Computed values

Within r2SCAN, zircon-type LuPO<sub>4</sub> (I4<sub>1</sub>/amd) (remark: doubtful: it includes the strain energy of another functional's geometry) is found to have an enthalpy of formation of -3.3 eV/atom. In the lab, it shows a formation enthalpy of -1956 kJ/mol (powder, 298.15 K, oxide-melt solution calorimetry).